As measured, unstrained GeO2 (rutile, P42/mnm) has a band gap of 4.68 eV. According to PBEsol+SOC, rutile germanium oxide (-1% biaxial strain in the (110) plane) has a theoretical smallest direct gap of 1.893 eV.
According to DFT (PBEsol), As2In5N3 (R-3m) has a formation enthalpy of 0.24 eV per atom.
At the HSE06+BSE level, BaSO3 (barium sulfite) (P2_1/m) shows an exciton binding energy (lowest direct state) of 1.046 eV, an EX (lowest bright state) of 4.877 eV and an index of refraction at 589 nm (excitons included) of 1.872.
At the DFT (PBEsol) level, Cr5Pt (Cmmm) (remark: doubtful; without LO-TO splitting) shows an ω_max(Γ) of 300 1/cm.
According to PBEsol+DMFT, NiTi (P2_1/m) (+3.6% shear strain between [100] and [010]) has a largest screened d-shell local moment in the paramagnetic phase of 0.110 Bohr magnetons, a maximum equal-time d-shell moment of 1.631 Bohr magnetons and a quasiparticle mass enhancement factor m*/mb of 1.212.
According to DFT (r2SCAN), GeIr2Pb (P-6m2) has an atomic volume of 18.6 Å³/atom.
At the PBEsol+D3 level, AgBr6Ca2Li (R3) (+4.5% uniaxial strain along [1-100]) (remark: without LO-TO splitting) shows an ω_max(Γ) of 288 1/cm.
Experiment gives unstrained BN (hexagonal, P63/mmc) a highest zone-centre phonon of 1370 cm⁻¹ (Lorentz oscillator parameters from literature infrared data). At the rVV10 level, h-BN (P63/mmc) (+2.4% shear strain between [11-20] and [0001]) (remark: doubtful: differences from other cells or methods may come from unequal k-meshes, smearings or other settings; without LO-TO splitting) shows an ω_max(Γ) of 1325 1/cm.
According to DFT (PBEsol), antiperovskite OPbSr3 (+2% biaxial strain in the (110) plane) has a lowest optical phonon frequency at Γ (imaginary shown as negative) of 58.45 1/cm.
According to hybrid DFT (HSE06), Sc2Co3Ga (R-3m) (-0.5% uniaxial strain along [1-100]) has an atomic volume of 13.8 Å³/atom.
At the MACE-MPA-0 (machine-learned potential) level, AuInS2 (R-3m) (remark: without LO-TO splitting) shows an ω_max(Γ) of 384 1/cm.
According to PET-OMat-S (machine-learned potential), As2CaCu2 (P-3m1) (remark: doubtful: the cell is unstable against strain in DFT) has a modulus of rigidity (Hill average) of 25.69 GPa, an E_Hill of 67.69 GPa, an elastic stiffness constant C11 of 110.4 GPa, an elastic stiffness constant C12 of 48.57 GPa, an elastic stiffness constant C13 of 37.75 GPa and an elastic stiffness constant C33 of 92.31 GPa.
According to r2SCAN+D3(BJ)-ATM, I2O2Sr2Zn (C2/m) has a lowest optical phonon frequency at Γ (imaginary shown as negative) of 55.53 1/cm, a one-third of the trace of the high-frequency dielectric tensor of 4.016 and a direction-averaged n(0) of 2.004.
At the DFT (r2SCAN) level, BaCu2Ga2Sr (P-3m1) shows an electron-phonon resistivity at 300 K of 39.4 μΩ·cm.
According to DFT (PBEsol), In2Mg3 (P-3m1) has an atomic volume of 24.9 Å³/atom.
As measured, ZnTe (zinc blende, F-43m) has a highest zone-centre phonon of 177 cm⁻¹ (single crystal, 300 K, off-resonance Raman). According to DFT (r2SCAN), ZnTe (zinc telluride) (R3m) (remark: without LO-TO splitting) has an ω_max(Γ) of 194 1/cm.